First-principles data

tetragonal Sn3Si [P-4m2], -4.5% biaxial strain parallel to (100)
functional: PBE+SOC
average volume per atom: 30.7 Å3/atom

tetragonal Ba2TiPbO6 [P4/mmm], 7.5 GPa
functional: DFT-r2SCAN
average volume per atom: 13.6 Å3/atom

tetragonal ReMoO6 [P4/mmm], -1% biaxial strain parallel to (001)
functional: CHGNet 0.3.0 (machine-learned potential)
average volume per atom: 13.7 Å3/atom

rhombohedral Zr3Te2S [R32]
functional: DFT-PBE
average volume per atom: 22.1 Å3/atom

ZrO2 [P42/nmc], +0.75% biaxial strain in the (110) plane
functional: PET-OMAD-S (machine-learned potential)
average volume per atom: 11.2 Å3/atom
expt.: unstrained ZrO2 (P42/nmc): volume = 11.13 Å³/atom (diffraction)

Sn [Pm-3m], at 4 GPa
functional: PET-OMat-S (machine-learned potential)
average volume per atom: 27.2 Å3/atom
expt.: Sn (I41/amd) at ambient pressure: volume = 27.06 Å³/atom (298 K, diffraction)

trigonal MnNbAs2 [P-3m1], -1% biaxial strain parallel to (0001)
functional: DFT-PBEsol
average volume per atom: 15.7 Å3/atom

tetragonal GaAlP2 [P-4m2]
functional: DFT-PBEsol
average volume per atom: 20.3 Å3/atom

orthorhombic CdHg2Te3 [Imm2], -2.4% biaxial strain parallel to (001)
functional: Stillinger-Weber (force field)
average volume per atom: 33.1 Å3/atom

wurtzite GaN [P63mc], -1.2% uniaxial strain along [1-100]
functional: GFN1-xTB (tight binding)
average volume per atom: 12.9 Å3/atom
expt.: unstrained GaN (P63mc): volume = 11.52 Å³/atom (diffraction)

tetragonal La2RuAlO6 [I4/m], ε_[001] = -1.2%, uniaxial
functional: DFT-PBE
average volume per atom: 11.8 Å3/atom

orthorhombic Si2GeO6 [C222], -1% biaxial strain parallel to (100)
functional: rigid-ion Morse (force field)
average volume per atom: 14.7 Å3/atom

tetragonal GeBi2Se2Te2 [I-4m2]
functional: DFT-r2SCAN
average volume per atom: 31.1 Å3/atom

hexagonal Pt2Ge [P63/mmc]
functional: DFT-PBE
average volume per atom: 16.0 Å3/atom

tetragonal Ca3LaGe8 [P-4m2], +1% biaxial strain parallel to (100)
functional: DFT-r2SCAN
average volume per atom: 23.7 Å3/atom

TiNiCu [I4mm], -1% uniaxial strain along [110]
functional: vdW-DF2
average volume per atom: 13.7 Å3/atom